Computed values

Task: estimate the HSE03 result for TiC (P6̄m2, #187).
Answer: computed band gap 0.00 eV

Task: estimate the DFT-HSE06 result for Ba₃Ag₂Sb₄ (C2/m, #12) (+4.5% shear, axes [001] and [010]).
Answer: computed band gap 0.00 eV

Task: estimate the DFT-HSE06 result for MoPtPdCu (F4̄3m, #216) (with the lattice vectors of CoPtPdCu).
Answer: computed band gap 0.00 eV

Q: What does r2SCANh give for YAl₅B₂N₈ (P3m1, #156)?
A: The computed band gap is 2.76 eV.

Q: What does DFT-HSE06 give for Ta₂MoSi₂C₅ (P3m1, #156) (ordered, space group P3m1, 43% unlike pairs)?
A: The computed band gap is 0.00 eV.

Task: estimate the DFT-HSE06 result for ordered Ga₀.₅Al₀.₅P₀.₅As₀.₅ (Pmm2, #25) (at 3 GPa).
Answer: computed band gap 1.83 eV

Q: What does SCAN give for NaAlSnPbO6 (R3)?
A: The computed band gap is 1.37 eV.

Q: What does DFT-HSE06 give for BaIrPb (P4/nmm, #129) (at 8 GPa)?
A: The computed band gap is 0.00 eV.

Q: What does DFT-HSE06 give for CuAg₃Zn₂Si₂S₈ (P1, #1) (uniaxial strain ε = -2% along [010])?
A: The computed band gap is 2.58 eV.

Task: estimate the SCAN result for HfPdPtAl (F4̄3m, #216).
Answer: computed band gap 0.00 eV

Task: estimate the DFT (LDA) result for C₄H₉N (P2₁/c, #14) (+2.25% shear, axes [100] and [010]) (remark: doubtful: the cell may not be fully relaxed).
Answer: computed band gap 3.80 eV

Q: What does r2SCAN+D3(BJ) give for Au₄Ag₂Cd₃ (C2/m, #12) ((010)-plane biaxial strain: -0.8%)?
A: The computed band gap is 0.00 eV.

Task: estimate the DFT-PBEsol result for FePtPd3Ir3 (Pmm2).
Answer: computed band gap 0.00 eV

Q: What does DD-PBE0 give for Al₆Se₅S (P3m1, #156) ((0001) biaxial strain, ε_∥ = +3%, ε_⊥ = 0)?
A: The computed band gap is 2.11 eV.

Q: What does HISS give for UCo₅Si₃ (P4/mmm, #123) ((001)-plane biaxial strain: +2.25%)?
A: The computed band gap is 0.00 eV.

Task: estimate the r2SCAN+D3(BJ) result for NbW₂S₈ (P3̄m1, #164).
Answer: computed band gap 0.00 eV

Task: estimate the DFT-HSE06 result for Ir₂CoPdSi₂ (P3m1, #156) ((0001)-plane biaxial strain: -3%).
Answer: computed band gap 0.00 eV

Task: estimate the DFT-r2SCAN result for HfTaW₂C₄ (C2/m, #12) ((001)-plane biaxial strain: -0.8%).
Answer: computed band gap 0.00 eV

In the lab, BiNiO3 (triclinic distorted perovskite, P-1) shows a band gap of 1.1 eV (powder, soft X-ray emission and absorption).
Q: What does DFT-r2SCAN give for BiNiO₃ (Imma, #74)?
A: The computed band gap is 0.00 eV.

Task: estimate the DFT-HSE06 result for La2C2As4ClF (Pm).
Answer: computed band gap 0.78 eV

Q: What does PBE0@PBE give for monoclinic AlNbO4 (C2/m) (+1.6% uniaxial strain along [010])?
A: The computed band gap is 6.23 eV.

Q: What does DFT-HSE06 give for KBaMo₆S₆ (P6̄, #174)?
A: The computed band gap is 0.00 eV.

Q: What does rev-vdW-DF2 give for ordered Mg₀.₅Zn₀.₅HfPt₂ (R3̄m, #166) (uniaxial strain ε = -1.2% along [0001])?
A: The computed band gap is 0.00 eV.

When unstrained LaNiO3 (R-3c) is measured, the band gap is 0 eV (a metal, no gap).
Task: estimate the vdW-DF3-opt1 result for LaNiO3 (R-3c) (+1.5% biaxial strain in the (0001) plane).
Answer: computed band gap 0.00 eV

As measured, CuGaS2 (I-42d) has a band gap of 2.49 eV (chalcopyrite, direct).
Task: estimate the DFT-PBEsol result for chalcopyrite CuGaS₂.
Answer: computed band gap 0.81 eV

In experiments on unstrained NbB2 (P6/mmm), the band gap is 0 eV (a metal, no gap).
Q: What does DFT-HSE06 give for AlB2-type NbB₂ (P6/mmm, #191) (+6.75% shear, axes [11̄00] and [112̄0])?
A: The computed band gap is 0.00 eV.

Task: estimate the DFT-HSE06 result for B₅PAs₃Sb (R3m, #160).
Answer: computed band gap 1.09 eV

Q: What does r2SCAN+D3(BJ) give for AlAsSiS (P3m1, #156)?
A: The computed band gap is 1.35 eV.

Q: What does HSE06+D3 give for YGaO₃ (P4mm, #99)?
A: The computed band gap is 4.69 eV.

Task: estimate the HSE06+D3(BJ) result for AsO₂ (Pmna, #53).
Answer: computed band gap 0.00 eV

Q: What does rev-vdW-DF2 give for InBN₂ (C2/m, #12) (remark: doubtful: the gap is so narrow that the bands may be crossed or inverted)?
A: The computed band gap is 0.08 eV.

Task: estimate the DFT-HSE06 result for HfPtS3Te (P3m1).
Answer: computed band gap 0.86 eV